First-principles data

Crystal, Space group, System, Functional, Remark, Result, experiment
ThPb2 intermetallic, #129, -, GGA-PBEsol, -, DOS near EF (about ±0.2 eV) 0.633 states/eV per atom, -
calcium magnesium antimonide CaMg2Sb2, #164, -, WC, -, "elastic stiffness constant C33 68.23 GPa; elastic stiffness constant C44 30.12 GPa; polycrystalline Poisson's ratio ν (Hill average) 0.229; speed of sound (longitudinal, polycrystalline) 4.496 km/s; vt (polycrystal) 2.666 km/s; Debye temperature from elastic constants 289.0 K", "longitudinal speed of sound = 4.33 km/s (polycrystal), transverse speed of sound = 2.716 km/s (polycrystal)"
B2NP, P3m1, -, DFT-LDA, doubtful: the gap is so narrow that the bands may be crossed or inverted, computed bandgap energy 0.03 eV, -
ordered W0.25Mo0.75O2, #10, -, r²SCAN, -, average volume per atom 11.0 Å³/atom, -
ordered Hf0.5Zr0.5Si, #65, -, GGA-PBE, -, average volume per atom 17.9 Å³/atom, -
GaAl2BAs4, Pm, -, GGA-PBE, -, average volume per atom 21.0 Å³/atom, -
ordered Ga0.5Al0.5As, #26, -, GGA-PBEsol, without LO-TO splitting, highest Γ-point phonon frequency 359 1/cm, -
NiO8Cl2, -, "2D sheet, in-plane strain: -0.5%, biaxial", GGA-PBEsol, -, magnetic moment per atom 0.18 μ_B/atom, -
ordered Mo0.5W0.5Te2, #12, uniaxial [010] strain of -0.5%, rVV10, doubtful, electron effective mass 0.52 m_0, -
Hf2AuAl3, R-3m, +1.2% biaxial strain in the (11-20) plane, DFT-LDA, -, lattice strain perpendicular to the (11-20) planes -0.725 %, -
silver zinc tin oxide Ag2ZnSnO4, #164, -, GGA-PBEsol, -, computed bandgap energy 0.00 eV, -
TiMo2Ni9 intermetallic, #160, uniaxial [0001] strain of +0.5%, EAM (force field), -, average volume per atom 12.0 Å³/atom, -
zirconium molybdenum carbide ZrMoC2, #123, +0.75% (001) biaxial strain, GGA-PBEsol, -, average volume per atom 11.4 Å³/atom, -
AsNbO4, #33, uniaxial [001] strain of +2.4%, MACE-MPA-0 (machine-learned potential), -, average volume per atom 14.6 Å³/atom, -
hcp La, #194, uniaxial [11-20] strain of -1.2%, r2SCAN+D3(BJ), -, average volume per atom 36.4 Å³/atom, unstrained La (Fm-3m): volume = 37.30 Å³/atom (diffraction)
Sn3Ge2SiN8, #6, +1% (001) biaxial strain, r²SCAN, -, lattice parameter along the a axis 8.450 Å; b-axis lattice constant 3.248 Å; lattice parameter c 8.393 Å; ρ 5.343 g/cm³; mean nearest-neighbor separation 1.865 Å; distance from nitrogen to the closest atom in its first coordination shell 1.730 Å, -
Ge4SnC3, #156, +1% (0001) biaxial strain, GFN1-xTB (tight binding), -, computed bandgap energy 0.00 eV, -
Co3Pd, C2/m, -, MACE-MPA-0 (machine-learned potential), -, "modulus of rigidity (Hill average) 93.05 GPa; polycrystalline Young's modulus (Hill) 238.4 GPa; polycrystalline Poisson's ratio ν (Hill average) 0.281; speed of sound (longitudinal, polycrystalline) 5.633 km/s; vt (polycrystal) 3.109 km/s; Debye temperature from elastic constants 447.9 K", -
vanadium tungsten carbide VWC2, #25, -4.5% (001) biaxial strain, rev-vdW-DF2, -, DOS near EF (about ±0.2 eV) 0.617 states/eV per atom; avg. Fermi velocity vF 3.349 10⁵ m/s, -
indium arsenide InAs, -, uniaxial [111] strain of -1.5%, PET-OMat-S+D3(BJ) (machine-learned potential), -, average volume per atom 28.4 Å³/atom, unstrained InAs (F-43m): volume = 27.79 Å³/atom (diffraction)
ordered Nb0.25Ta0.75Si, #25, -, PET-OMat-S (machine-learned potential), -, minimum optical phonon frequency ω_min at the Γ point (imaginary modes negative) 62.06 1/cm, -
ordered W0.5Mo0.5Se2, #51, +3% (100) biaxial strain, LDA (VWN), -, computed smallest valence-to-conduction band gap at the same k-point 1.167 eV, "unstrained W0.5Mo0.5Se2 (alloy, P63/mmc): smallest direct gap = 1.56 eV (optical absorption at room temperature)"
Mg2GeSiO6, #146, -, DFT-LDA, -, hole effective mass (harmonic mean over directions) 2.073 m_0, -
LiAgF2, R-3m, -, PBE+D3, -, average volume per atom 12.3 Å³/atom, -
manganese cobalt silver antimonide Mn2CoAgSb2, #160, -, GGA-PBE, -, computed bandgap energy 0.00 eV, -
lead tin selenide Pb4SnSe5, #139, +0.8% (001) biaxial strain, SevenNet-0 (machine-learned potential), -, average volume per atom 30.1 Å³/atom, -
barium calcium titanium oxide BaCaTi2O6, #121, using the SrCaTi2O6 cell parameters, r²SCAN, without LO-TO splitting, highest Γ-point phonon frequency 838 1/cm, -
BN, #42, -, HSE03, -, computed bandgap energy 4.46 eV, "BN (hexagonal, P63/mmc): band gap = 5.9 eV (direct)"
Sn2SiGe3, #8, uniaxial [010] strain of +0.5%, GFN1-xTB (tight binding), -, energy relative to the unstrained structure 0.146 meV atom⁻¹; applied uniaxial stress (σ > 0 for tension) 0.309 GPa, -
ZnSnO2, P4mm, -, HSE06@PBE, -, computed smallest valence-to-conduction band gap at the same k-point 2.427 eV, -
NiAs-type NiTe, P63/mmc, -, GGA-PBE, -, ρ 8.230 g/cm³; mean nearest-neighbor separation 2.666 Å; lattice parameter along the a axis 4.051 Å; lattice parameter c 5.289 Å; average Ni-site bond length (6 nearest neighbors) 2.673 Å, "density = 8.47 g/cm³ (imgreite, calculated from X-ray cell), a = 3.96, c = 5.35 Å (NiAs type)"
cubic PbHfO3, -, -, HSE, -, computed smallest valence-to-conduction band gap at the same k-point 3.554 eV, "PbHfO3 (perovskite, Pbam): band gap = 3.4 eV (optical measurement)"